Task: estimate the DFT (PBEsol) result for Mg3CuO4 in Pm-3m.
Answer: density of electronic states g(E) within roughly 0.2 eV on either side of the Fermi level 0.172 states/eV per atom

Q: What does DFT (PBE) give for NiMgZn2 in P4/mmm?
A: The density of electronic states g(E) within roughly 0.2 eV on either side of the Fermi level is 0.404 states/eV per atom.

Q: What does DFT (PBEsol) give for a two-dimensional crystal of molybdenum(IV) selenide?
A: The density of electronic states g(E) within roughly 0.2 eV on either side of the Fermi level is 0.367 states/eV per atom.

Task: estimate the DFT (PBEsol) result for ZrZn2Ga in P4/mmm.
Answer: density of electronic states g(E) within roughly 0.2 eV on either side of the Fermi level 0.311 states/eV per atom, mean Fermi speed 6.312 10⁵ m/s, GH 74.14 GPa, Young's modulus (Voigt–Reuss–Hill average) 183.1 GPa, single-crystal elastic constant C11 199.8 GPa and single-crystal elastic constant C12 83.64 GPa

Q: What does r2SCAN meta-GGA give for W3Fe in R-3m?
A: The density of electronic states g(E) within roughly 0.2 eV on either side of the Fermi level is 0.558 states/eV per atom, the mean Fermi speed is 5.315 10⁵ m/s, the spin polarization around the Fermi energy is 31.00 % and the maximum atom-resolved spin moment is 2.758 μB.

Task: estimate the LAK result for HfTi2NiSi4 in Pm.
Answer: density of electronic states g(E) within roughly 0.2 eV on either side of the Fermi level 0.485 states/eV per atom

Q: What does DFT (PBEsol) give for Nb4W3Mo in Pm (-4.5% biaxial strain in the (001) plane)?
A: The density of electronic states g(E) within roughly 0.2 eV on either side of the Fermi level is 0.561 states/eV per atom.

Q: What does DFT-LDA give for Ru2PtNi in Cmmm (on the lattice of Fe2PtNi)?
A: The density of electronic states g(E) within roughly 0.2 eV on either side of the Fermi level is 1.408 states/eV per atom, the mean Fermi speed is 3.730 10⁵ m/s and the maximum atom-resolved spin moment is 0.000 μB.

Task: estimate the WC result for Au3Ge in Fm-3m (on the lattice of Au3Cd).
Answer: density of electronic states g(E) within roughly 0.2 eV on either side of the Fermi level 0.214 states/eV per atom and mean Fermi speed 10.76 10⁵ m/s

Task: estimate the rev-vdW-DF2 result for Ge2VSbTe5 in P3m1.
Answer: density of electronic states g(E) within roughly 0.2 eV on either side of the Fermi level 0.443 states/eV per atom, spin polarization around the Fermi energy 90.21 % and maximum atom-resolved spin moment 2.103 μB

Q: What does DFT (PBE) give for Ga2Al2N3As in Pm (+2% uniaxial strain along [100])?
A: The density of electronic states g(E) within roughly 0.2 eV on either side of the Fermi level is 0.068 states/eV per atom.

Q: What does MS2 give for TiTaO4 in Cmmm?
A: The density of electronic states g(E) within roughly 0.2 eV on either side of the Fermi level is 0.447 states/eV per atom, the spin polarization around the Fermi energy is 63.92 % and the maximum atom-resolved spin moment is 0.474 μB.

Task: estimate the rev-vdW-DF2 result for Zr3CN2 in P-3m1.
Answer: density of electronic states g(E) within roughly 0.2 eV on either side of the Fermi level 0.311 states/eV per atom

Q: What does DFT (PBEsol) give for VTiO4 in Cmmm?
A: The density of electronic states g(E) within roughly 0.2 eV on either side of the Fermi level is 0.464 states/eV per atom, the spin polarization around the Fermi energy is 97.33 % and the maximum atom-resolved spin moment is 0.917 μB.

Task: estimate the LDA (VWN) result for Nb2Si3C5 in R3m.
Answer: density of electronic states g(E) within roughly 0.2 eV on either side of the Fermi level 0.249 states/eV per atom

Task: estimate the DFT (PBE) result for LaTiAl2O6 in P4/mmm.
Answer: density of electronic states g(E) within roughly 0.2 eV on either side of the Fermi level 0.194 states/eV per atom, spin polarization around the Fermi energy 99.99 % and maximum atom-resolved spin moment 0.963 μB

Q: What does DFT (PBE) give for ZrMoN2 in P-6m2?
A: The density of electronic states g(E) within roughly 0.2 eV on either side of the Fermi level is 0.522 states/eV per atom and the mean Fermi speed is 2.465 10⁵ m/s.

Task: estimate the DFT (PBE) result for ordered Ta0.5Nb0.5As0.5P0.5 in P3m1 (+2.4% shear strain between [11-20] and [0001]).
Answer: density of electronic states g(E) within roughly 0.2 eV on either side of the Fermi level 0.194 states/eV per atom, elastic strain energy 5.457 meV per atom and shearing stress (τ) 4.325 GPa

Task: estimate the r2SCAN meta-GGA result for FeB-type titanium monosilicide in Pnma (+3% uniaxial strain along [001]).
Answer: density of electronic states g(E) within roughly 0.2 eV on either side of the Fermi level 0.306 states/eV per atom, elastic strain energy 11.49 meV per atom and σ (uniaxial, tension positive) 7.999 GPa

Experimentally, KCrF3 (C2/m) has an ordered moment of 3.34 μB (for Cr, at 10 K, by neutron diffraction, on a polycrystal).
Task: estimate the r2SCAN meta-GGA result for KCrF3 in Pm-3m.
Answer: density of electronic states g(E) within roughly 0.2 eV on either side of the Fermi level 0.183 states/eV per atom, spin polarization around the Fermi energy 100 % and maximum atom-resolved spin moment 3.578 μB

Q: What does DFT (PBEsol) give for AlCu in Pm-3m?
A: The density of electronic states g(E) within roughly 0.2 eV on either side of the Fermi level is 0.319 states/eV per atom and the mean Fermi speed is 8.907 10⁵ m/s.

Task: estimate the DFT-LDA result for a two-dimensional crystal of Zr2SnPtTe8.
Answer: density of electronic states g(E) within roughly 0.2 eV on either side of the Fermi level 0.395 states/eV per atom

When unstrained Ni3Fe (Cu3Au type, Pm-3m) is measured, the ordered moment is 2.97 μB (for Fe, ordered, neutron diffraction).
Task: estimate the WC result for Ni3Fe in Pmmn (+2% biaxial strain in the (001) plane).
Answer: density of electronic states g(E) within roughly 0.2 eV on either side of the Fermi level 0.941 states/eV per atom, spin polarization around the Fermi energy -65.78 % and maximum atom-resolved spin moment 2.904 μB

Q: What does rev-vdW-DF2 give for Mg2CuGeO4 in Cm (+0.75% uniaxial strain along [001])?
A: The density of electronic states g(E) within roughly 0.2 eV on either side of the Fermi level is 0.332 states/eV per atom, the elastic strain energy is 0.135 meV per atom and the σ (uniaxial, tension positive) is 0.698 GPa.

Task: estimate the PW91 result for In2CTe in R3m (+1% biaxial strain in the (0001) plane).
Answer: density of electronic states g(E) within roughly 0.2 eV on either side of the Fermi level 0.015 states/eV per atom

Q: What does WC give for A15 Nb3Sn in Pm-3n (at 3 GPa)?
A: The density of electronic states g(E) within roughly 0.2 eV on either side of the Fermi level is 1.427 states/eV per atom.

Task: estimate the DFT (PBEsol) result for Sc2ZnPb in P4/mmm (+1.5% uniaxial strain along [100]).
Answer: density of electronic states g(E) within roughly 0.2 eV on either side of the Fermi level 0.655 states/eV per atom, mean Fermi speed 3.141 10⁵ m/s, elastic strain energy 0.300 meV per atom and σ (uniaxial, tension positive) 0.252 GPa

Q: What does PW91 give for hafnium monosilicide in Cmmm?
A: The density of electronic states g(E) within roughly 0.2 eV on either side of the Fermi level is 0.410 states/eV per atom.

Q: What does DFT (PBE) give for Zr6BSn2 in P-62m (remark: doubtful)?
A: The density of electronic states g(E) within roughly 0.2 eV on either side of the Fermi level is 0.663 states/eV per atom.

Q: What does SCAN give for VPtTe4 in P-3m1?
A: The density of electronic states g(E) within roughly 0.2 eV on either side of the Fermi level is 0.562 states/eV per atom, the spin polarization around the Fermi energy is 55.78 % and the maximum atom-resolved spin moment is 2.073 μB.

Task: estimate the DFT (PBEsol) result for δ-tungsten mononitride in P-6m2 (+1.8% shear strain between [11-20] and [0001]).
Answer: density of electronic states g(E) within roughly 0.2 eV on either side of the Fermi level 0.496 states/eV per atom, mean Fermi speed 7.227 10⁵ m/s, elastic strain energy 1.272 meV per atom and shearing stress (τ) 2.244 GPa

Q: What does DFT-LDA give for palladium ditelluride in P-3m1 (+2% biaxial strain in the (0001) plane)?
A: The density of electronic states g(E) within roughly 0.2 eV on either side of the Fermi level is 0.508 states/eV per atom.